Computed values

We ran r2SCAN meta-GGA on ScLuLa2O6 (P-6m2, #187) (remark: without LO-TO splitting) and found that its highest optical phonon frequency at Γ is 650 cm⁻¹.
When Sr3BaCl4F4 (I4mm, #107) is calculated with SevenNet-0 (machine-learned potential) (remark: without LO-TO splitting), the highest optical phonon frequency at Γ is 258 cm⁻¹.
We ran HSE06 hybrid DFT on Al2Ti (P6222, #180) (on the lattice of TiSi2) (remark: without LO-TO splitting) and found that its highest optical phonon frequency at Γ is 441 cm⁻¹.
We ran r2SCAN meta-GGA on Rh3Nb (Pm-3m, #221) (+3% biaxial strain in the (110) plane) (remark: without LO-TO splitting) and found that its highest optical phonon frequency at Γ is 228 cm⁻¹.
We ran GGA-PBEsol on MoWNbTa (I4/mmm, #139) (-0.5% biaxial strain in the (001) plane) (remark: without LO-TO splitting) and found that its highest optical phonon frequency at Γ is 252 cm⁻¹.
We ran r2SCAN meta-GGA on defect chalcopyrite CdGa2Te4 (I-4) (remark: without LO-TO splitting) and found that its highest optical phonon frequency at Γ is 212 cm⁻¹. Experimentally, it has a highest zone-centre phonon of 234 cm⁻¹ (Raman scattering).
We ran MACE-MPA-0 (machine-learned potential) on Au2CuSn (Pm) (remark: without LO-TO splitting) and found that its highest optical phonon frequency at Γ is 182 cm⁻¹.
We ran DFT-LDA on cadmium telluride (+0.8% uniaxial strain along [110]) (remark: without LO-TO splitting) and found that its highest optical phonon frequency at Γ is 150 cm⁻¹. As measured, unstrained CdTe (F-43m) has a highest zone-centre phonon of 141 cm⁻¹ (Raman scattering).